Compound & Symmetry & Case & Method & Remark & Result & measured \\
\hline
Sb$_{2}$Se$_{2}$Te & R3m, No. 160 & - & HSE06 & - & calculated largest eigenvalue gap in the neighborhood of the Fermi level 0.668 eV; calculated energy separation between the highest filled and lowest empty states 0.668 eV & - \\
wurtz-kesterite Li$_{2}$ZnSnS$_{4}$ & - & Na substituting for Li (site 1 of 2), 1 in 8 & HISS & - & calculated largest eigenvalue gap in the neighborhood of the Fermi level 4.030 eV; calculated energy separation between the highest filled and lowest empty states 4.030 eV & undoped Li2ZnSnS4 (Pc): band gap = 2.87 eV (powder, diffuse reflectance) \\
ordered CdS$_{0.6}$Se$_{0.4}$ & Cm, No. 8 & - & DD-RSH-CAM & - & calculated largest eigenvalue gap in the neighborhood of the Fermi level 2.030 eV; calculated energy separation between the highest filled and lowest empty states 2.030 eV & - \\
barium gold oxide BaAu$_{2}$O$_{2}$ & I4$_{1}$/amd, No. 141 & neutral O vacancy defect, 30-atom cell & HSE06 & - & calculated largest eigenvalue gap in the neighborhood of the Fermi level 2.383 eV; calculated energy separation between the highest filled and lowest empty states 2.383 eV & - \\
cesium strontium nitride CsSrN$_{9}$ & C2/c, No. 15 & S substituting for N (site 2 of 5), 1 in 36 & HISS & - & calculated largest eigenvalue gap in the neighborhood of the Fermi level 3.507 eV; calculated energy separation between the highest filled and lowest empty states 3.507 eV; total spin moment per cell 1 μB; highest spin moment of any atom 0.243 μB & - \\
aluminium nitride & F$\bar{4}$3m, No. 216 & Co substituting for Al, 12.5% Co & DD-RSH-CAM & doubtful & calculated largest eigenvalue gap in the neighborhood of the Fermi level 2.932 eV & undoped AlN (zincblende, F-43m): band gap = 5.4 eV (0 K) \\
calcium monoaluminate & P2$_{1}$/m, No. 11 & - & HSE06 & - & calculated largest eigenvalue gap in the neighborhood of the Fermi level 6.945 eV; calculated energy separation between the highest filled and lowest empty states 6.945 eV & - \\
Hg$_{3}$S$_{2}$F$_{2}$ & I2$_{1}$3, No. 199 & - & B1WC & - & calculated largest eigenvalue gap in the neighborhood of the Fermi level 3.175 eV; calculated energy separation between the highest filled and lowest empty states 3.175 eV & - \\
ordered Sc$_{0.2}$In$_{0.4}$Ga$_{0.4}$N & Cm, No. 8 & neutral antisite In on the Ga sublattice (site 2 of 2), 30-atom cell & HSE06 & - & calculated largest eigenvalue gap in the neighborhood of the Fermi level 2.122 eV; calculated energy separation between the highest filled and lowest empty states 2.122 eV & - \\
magnesium vanadium oxide MgVO$_{2}$ & I4$_{1}$/amd, No. 141 & Sr substituting for Mg, 1 in 8 & SOGGA11-X & - & calculated largest eigenvalue gap in the neighborhood of the Fermi level 4.453 eV; calculated energy separation between the highest filled and lowest empty states 4.453 eV; total spin moment per cell 0.000 μB; highest spin moment of any atom 2.642 μB & - \\
intermetallic Na$_{2}$Li$_{2}$CaBi$_{2}$ & R$\bar{3}$m, No. 166 & - & HSE06 & - & calculated largest eigenvalue gap in the neighborhood of the Fermi level 0.929 eV; calculated energy separation between the highest filled and lowest empty states 0.929 eV & - \\
Na2HgBr4 & Cmmm & - & DD-RSH-CAM & - & calculated largest eigenvalue gap in the neighborhood of the Fermi level 4.478 eV; calculated energy separation between the highest filled and lowest empty states 4.478 eV & - \\
K$_{3}$SiTe$_{3}$ & C2/m, No. 12 & As substituting for Si, 1 in 4 & LDA & doubtful & calculated largest eigenvalue gap in the neighborhood of the Fermi level 0.537 eV & - \\
chalcopyrite silver gallium disulfide & I$\bar{4}$2d, No. 122 & - & v2-sregTM & - & calculated largest eigenvalue gap in the neighborhood of the Fermi level 1.348 eV; calculated energy separation between the highest filled and lowest empty states 1.348 eV & band gap = 2.7 eV (300 K, thermal gap) \\
cesium lithium yttrium bromide CsLi$_{2}$YBr$_{6}$ & P1, No. 1 & - & r2SCAN & - & calculated largest eigenvalue gap in the neighborhood of the Fermi level 4.756 eV; calculated energy separation between the highest filled and lowest empty states 4.756 eV & - \\
lithium bismuth oxide Li$_{3}$BiO$_{4}$ & P2/c, No. 13 & neutral Li vacancy defect (site 2 of 3), 32-atom cell & r2SCAN & doubtful & calculated largest eigenvalue gap in the neighborhood of the Fermi level 1.958 eV & - \\